Calculated properties

Crystal  Symmetry  Theory  Remark  Highest optical phonon frequency at Γ [cm⁻¹]  experimental value
VHfS3Se  P3m1  rVV10  without LO-TO splitting  333  -
Ba2ZnMoO6  Fm-3m  DFT-PBEsol  without LO-TO splitting  777  highest zone-centre phonon = 785 cm⁻¹ (powder, Raman)